Simulation summary

| Formula | Symmetry | Method | Average volume per atom [Å3/atom] | measured |
|---|---|---|---|---|
| Pt2Nd | Fd-3m | revTPSS | 19 | volume = 18.98 Å³/atom (diffraction) |
| Hg3Cs2I8 | Cm | r2SCAN | 48 | volume = 45.23 Å³/atom (294 K, diffraction) |